Calculated properties

## Ta2CN (R-3m), compare: mixture
PBE against the same mixture results
energy in PBE above the mixture of its competing phases: 107 meV per atom

## Mn6Be7 (I4/mmm, #139)
DFT-r2SCAN results
formation energy: -0.12 eV/atom

## Y2Se3 (Fddd)
DFT-HSE06 results
calculated band gap: 2.15 eV

## HgI2 (R-3m, #166)
r²SCAN+D4 results
density: 4.95 g/cm³
energy above competing phases: 152 meV/atom
experiment: HgI2 (red tetragonal, P42/nmc): density 6.28 g/cm³ (298 K)

## RbAgGe2S5 (P2221, #17)
DFT-r2SCAN results
net magnetic moment: 0.00 μB/atom

## TbRu2Si2 (I4/mmm, #139)
DFT-r2SCAN results
formation energy: -0.98 eV/atom

## tavorite LiMg(SO4)F
DFT-r2SCAN results
volume: 10.9 Å³/atom

## Li4SbS2Br3 (C2/m)
DFT-HSE06 results
calculated band gap: 2.42 eV

## U2Mn3FeGe4 (P4/nmm, #129)
DFT-r2SCAN results
remark: the magnetic order is undecided
net magnetic moment: 0.86 μB/atom

## Li3AlP2 (I-42d, #122)
LAK results
formation energy: -0.83 eV/atom

## Sc2TiNi2Si3 (Cmcm, #63)
DFT-PBE results
shear modulus: 66 GPa
Young's modulus: 170 GPa

## LiCoCu2 (P-6m2, #187)
DFT-r2SCAN results
remark: the magnetic order is undecided
net magnetic moment: 0.00 μB/atom

## MnO(OH) (Pnma)
r²SCAN+U+rVV10 results
net magnetic moment: 0.00 μB/atom

## Si4BC4S (P3m1, #156)
DFT-HSE06 results
calculated least direct gap: 4.25 eV

## Ba3Ga4O9 (C2, #5), temperature: 1200
PET-MAD, by classical dynamics at 300 K results
linear thermal expansion at 300 K in dynamics under a universal potential: 10.4 10⁻⁶/K

## Rb2AuBi (Cmcm)
DFT-PBE results
density: 5.77 g/cm³
energy above competing phases: -63 meV/atom
cohesive energy: 2.21 eV/atom

## Sc3Sb (Pm-3m, #221)
DFT-PBE results
formation energy: -0.49 eV/atom

## TbPtZn (Pnma)
DFT-PBE results
remark: 4f moments left out
net magnetic moment: 0.00 μB/atom

## Na2ZnSiTe4 (P4/nbm, #125)
HSEsol results
net magnetic moment: 0.00 μB/atom

## LuAgTe2 (P-421m)
r²SCAN+rVV10 results
formation energy: -1.00 eV/atom

## VBr3 (P-1, #2)
r²SCAN+U+rVV10 results
remark: the magnetic order is undecided
largest atomic moment: 1.86 μB
magnetisation: 0.21 T
lead of parallel spins over the best other order: 0.0 meV per magnetic atom

## RbLiAu2S2 (Cmme, #67)
DFT-HSE06 results
calculated band gap: 2.59 eV

## BC8N (Pm, #6)
r²SCAN+rVV10 results
net magnetic moment: 0.00 μB/atom

## ScHfTi (P-6m2, #187)
DFT-PBE results
formation energy: 0.08 eV/atom

## IrPbBi3Br2 (C2/m, #12)
DFT-PBE results
volume: 36.4 Å³/atom

## rhombohedral ZnIn2S4 (R3m, #160)
DFT-PBE results
formation energy: -0.58 eV/atom

## LiBeSb (P63mc, #186)
HSEsol results
volume: 16.4 Å³/atom
experiment: volume 16.78 Å³/atom (diffraction)

## Lu2Sn2O7 (Fd-3m, #227)
r²SCANh results
volume: 12.3 Å³/atom

## HgPdS2 (C2/m, #12)
DD-RSH-CAM with spin-orbit coupling results
calculated band gap: 1.95 eV

## Li3Mn6As5 (Imm2, #44)
DFT-r2SCAN results
net magnetic moment: 0.01 μB/atom

## Cs2Au2Si (Fd-3m, #227)
DFT-PBE results
net magnetic moment: 0.00 μB/atom

## KClO4·H2O (P1, #1)
DD-RSH-CAM results
calculated band gap: 11.28 eV